First-principles data

DFT-r2SCAN predicts that indium orthovanadate in I41/amd, no. 141 has a V/N of 12 A^3/atom. When InVO4 (Cmcm) is measured, the volume is 13.53 Å³/atom (diffraction).

MS1 predicts that Mg6O8Ti in Fm-3m, no. 225 has an E_form of -2.9 eV/atom.

DFT-HSE06 predicts that ClLi2O6Sc in R-3, no. 148 has an E_form of -1.1 eV/atom.

PBEsol+D3(BJ) gives ordered In0.75Ga0.25Te0.25Se0.25S0.5 in Cm, no. 8 a V/N of 27 A^3/atom.

HLE17 gives AgBGeO4 in I-4, no. 82 an effective mass of electrons of 0.47 mₑ.

DFT-r2SCAN predicts that Au2BaSe2SnTe2 in C2, no. 5 has an E_form of -0.7 eV/atom.

MACE-MPA-0 (machine-learned potential) gives MoNNb in P31m, no. 157 a bulk modulus B0 of 257 GPa.

DFT-PBEsol predicts that Cd2AgGaTe4 in I-42m (on the lattice of Mg2AgGaTe4) has a lowest optical phonon frequency at Γ (imaginary shown as negative) of 30.63 cm-1.